| crystal | symmetry | case | method | remark | result | experimental value |
|---|---|---|---|---|---|---|
| monoclinic ordered Li0.5Na0.5BiSe2 | #10 | - | PET-MAD-S 1.6 (machine-learned potential) | - | Voigt–Reuss–Hill shear modulus 23.46 GPa; aggregate Young's modulus Y (VRH) 57.94 GPa; ν_VRH 0.235; longitudinal sound velocity vl (polycrystalline) 3.314 km s⁻¹; polycrystalline shear wave velocity 1.951 km s⁻¹; elastic-constant Debye temperature TD 218.1 K | - |
| tetragonal Rh5Pt | #123 | - | HSE03 | - | calculated band gap 0.0 eV | - |
| tetragonal SrSc4Ga5 | #123 | - | BEEF-vdW | doubtful | N(E) within ~0.2 eV of EF 0.548 states/eV per atom | - |
| Ge4Sn4S2Te5Se | P2/m | +3% biaxial strain in the (001) plane, other dimensions held | r²SCAN | - | calculated band gap 0.0 eV | - |
| cubic Cs2InCrCl6 | #225 | - | PET-OMat-S (machine-learned potential) | not the ground state; without LO-TO splitting | highest Γ-point phonon frequency 267 cm-1 | - |
| monoclinic C34H22S4 | #12 | under 0.5 GPa | HSE06+D3(BJ) | - | me* 1.71 mₑ | - |
| monoclinic Co2Pt2Ni3 | #12 | uniaxial [010] strain of +1.6% | PBEsol | - | N(E) within ~0.2 eV of EF 1.072 states/eV per atom; spin polarization near the Fermi level -68.34 %; largest local spin magnetic moment μ_spin 1.819 Bohr magnetons; energy relative to the unstrained structure 1.687 meV atom⁻¹; applied uniaxial stress (σ > 0 for tension) 2.808 GPa | - |
| tetragonal ordered Ti2Mo0.5W0.5Ni | #123 | - | PBEsol | - | atomic volume 14 Å^3/atom | - |
| orthorhombic Mg2PtO4 | #65 | - | LDA | doubtful | me* 0.88 mₑ | - |
| tetragonal TiSnSe | #129 | - | PBEsol+DMFT | - | largest paramagnetic-state d-shell local moment at long times 0.198 Bohr magnetons; largest instantaneous d-shell magnetic moment 1.610 Bohr magnetons; m*/m_band 1.250 | - |
| monoclinic Ni8SbP2 | #12 | - | PET-OMat-S (machine-learned potential) | - | lowest ω_opt(Γ) (< 0 if imaginary) -33.35 cm-1 | - |
| TiZr2C2 | Immm | +1% biaxial strain in the (001) plane | r²SCAN | - | N(E) within ~0.2 eV of EF 0.502 states/eV per atom; energy relative to the unstrained structure 3.729 meV atom⁻¹; mean in-plane normal stress in the tension-positive convention 4.077 GPa | - |
| lakargiite (CaZrO3) | - | under 4 GPa | PBEsol | - | atomic volume 12 Å^3/atom | CaZrO3 (Pnma) at ambient pressure: volume 12.87 Å³/atom (diffraction) |
| tetragonal FeGa4 | #123 | - | r²SCAN | doubtful | formation enthalpy 0.0 eV atom⁻¹ | - |
| cubic TaAs | #225 | - | optB88-vdW | - | atomic volume 18 Å^3/atom | - |
| σ-Ni2P2O7 | - | - | PBEsol | not the ground state | me* 2.37 mₑ | - |